Calculated properties

compound  space group  system  method  remark  result  expt.
Ba2HfTiSe6  P-3m1  +3% uniaxial strain along [0001], other dimensions held  DFT (PBEsol)  -  mean distance to the nearest neighbour 2.769 Å; shortest distance from Ba to its first shell of neighbours 3.509 Å; longest distance from Ba to its first shell of neighbours 3.851 Å  -
LiAgTa2O6  R3  -0.5% biaxial strain in the (0001) plane  HSE06@PBE  -  calculated smallest direct gap 4.161 eV  -
Ti2NbRu4Al  No. 166  under biaxial strain of -0.8% in the (11-20) plane  DFT (PBE)  -  density of states within about 0.2 eV of the Fermi level 0.189 states/eV per atom; energy relative to the unstrained cell 2.608 meV/atom; mean in-plane stress, positive in tension -3.214 GPa  -
fcc Au  -  under 4 GPa  TPSS  -  volume 17.1 Å³/atom  Au (Fm-3m) at ambient pressure: volume 16.96 Å³/atom (diffraction)
Cu4O2SeS  No. 3  under biaxial strain of -1.5% in the (001) plane  DFT (PBEsol)  -  lattice constant a 4.395 Å; lattice constant b 4.383 Å; lattice constant c 5.776 Å; density 5.929 g/cm³; mean distance to the nearest neighbour 2.031 Å; shortest distance from S to its first shell of neighbours 2.268 Å  -
SiGe7  Pmm2  +1% biaxial strain in the (100) plane  CHGNet 0.3.0 (machine-learned potential)  -  energy relative to the unstrained cell 0.462 meV/atom; mean in-plane stress, positive in tension 0.346 GPa  -
SrCaNi5Zn5  Cmm2  -  DFT (PBE)  -  longest distance from Zn to its first shell of neighbours 2.660 Å  -
HfC  P63/mmc  -  DFT (PBE)  -  volume 13.3 Å³/atom  -
ordered Si0.5Ge0.3Sn0.2  No. 160  under 0.5 GPa  DFT-LDA  -  density of states within about 0.2 eV of the Fermi level 0.145 states/eV per atom  -
In2AlAs2Sb  No. 119  -  PET-MAD-S 1.6 (machine-learned potential)  -  energy of formation -0.36 eV/atom  -
TaN  P63mc  -  DFT (PBEsol)  -  energy of formation -0.87 eV/atom  TaN (phase not stated): formation enthalpy -58.2 kcal/mol (298 K)
Zn2GeSiN4  No. 7  +1% axial strain in the [001] direction  DFT (PBEsol)  -  calculated smallest direct gap 2.616 eV  -
Mg3S2Se  P-6m2  -  DFT (PBEsol)  -  energy of formation -1.32 eV/atom  -
SrGd2Nb2O9  No. 36  -  PBE+U  -  net moment 0.00 μB/atom  -
GaIn2BP4  No. 6  strained +4.5% in shear between [010] and [001]  DFT (PBEsol)  doubtful: the gap is so narrow that the bands may be crossed or inverted  calculated smallest direct gap 0.177 eV  -
NiCu2Ti  No. 216  -  DFT (PBE)  -  density 7.616 g/cm³; mean distance to the nearest neighbour 2.548 Å; lattice constant a 5.885 Å; mean distance from the Ni site to its 8 nearest neighbours 2.548 Å  -
RbKH4N2  No. 6  uniaxially strained by +1.5% along [100], zero transverse strain  PBE+D3(BJ)  -  mean electron mass 0.41 m_e  -
Na2CoSnO4  No. 12  -  r2SCAN+rVV10  -  mean electron mass 0.52 m_e  -
GeSi2  No. 44  under biaxial strain of +1.6% in the (001) plane  Tersoff (force field)  -  energy relative to the unstrained cell 4.843 meV/atom; mean in-plane stress, positive in tension 2.284 GPa  -
CuAu-ordered Ga2SbAs  P-4m2  -0.8% biaxial strain in the (100) plane  DFT (PBEsol)  -  lattice constant c 5.854 Å; density 5.478 g/cm³; mean distance to the nearest neighbour 2.520 Å; shortest distance from As to its first shell of neighbours 2.489 Å; longest distance from As to its first shell of neighbours 2.498 Å; strain normal to the (100) plane 0.535 %  -
cubic RbCdF3  Pm-3m  -  r2SCAN+D4  without LO-TO splitting  top optical phonon 429 cm-1  -
LiAsSe2  R-3m  -  DFT (PBE)  -  energy of formation -0.54 eV/atom  -
ordered Hf0.5Ti0.5O2  No. 31  under 6 GPa  DFT (PBE)  -  longest distance from Ti to its first shell of neighbours 2.012 Å; change in volume -2.678 %  -
In3Ga3PAs5  No. 25  -0.75% axial strain in the [001] direction  PBEsol0  -  calculated smallest direct gap 1.546 eV  -
ZrSnSe4  No. 164  -  GW (G0W0@PBE)  -  calculated smallest direct gap 1.451 eV  -
Bi2FeInO6  No. 146  -  DFT (PBE)  -  density 8.102 g/cm³; mean distance to the nearest neighbour 2.107 Å; lattice constant a 5.778 Å; lattice constant c 14.56 Å; mean distance from the In site to its 6 nearest neighbours 2.217 Å  -
ordered W0.75Mo0.25O3  No. 99  under biaxial strain of +1% in the (001) plane  DFT (PBEsol)  -  lattice constant a 5.374 Å; lattice constant c 7.814 Å; density 6.178 g/cm³; mean distance to the nearest neighbour 1.837 Å; shortest distance from W to its first shell of neighbours 1.759 Å; longest distance from W to its first shell of neighbours 1.917 Å  -
FeBiI  Pmn21  -2.25% uniaxial strain along [001]  DFT (PBEsol)  -  lattice constant a 3.766 Å; lattice constant b 5.863 Å; lattice constant c 6.372 Å; density 9.247 g/cm³; mean distance to the nearest neighbour 2.588 Å; shortest distance from Bi to its first shell of neighbours 2.593 Å  -
Sn2GeC  No. 115  under biaxial strain of -2% in the (001) plane  r2SCAN meta-GGA  -  density of states within about 0.2 eV of the Fermi level 0.132 states/eV per atom; energy relative to the unstrained cell 8.130 meV/atom; mean in-plane stress, positive in tension -2.797 GPa  -
delafossite CuAlO2  No. 166  -  SevenNet-0 (machine-learned potential)  -  bulk modulus 164 GPa  bulk modulus 200 GPa (high-pressure X-ray diffraction)
Ni5AuZn6  No. 47  under biaxial strain of +3% in the (100) plane  DFT (PBEsol)  -  density of states within about 0.4 eV of the Fermi level 0.397 states/eV per atom; energy relative to the unstrained cell 7.287 meV/atom; mean in-plane stress, positive in tension 2.673 GPa  -
Zn6S5Te  P3m1  -  MACE-MPA-0 (machine-learned potential)  without LO-TO splitting  top optical phonon 314 cm-1  -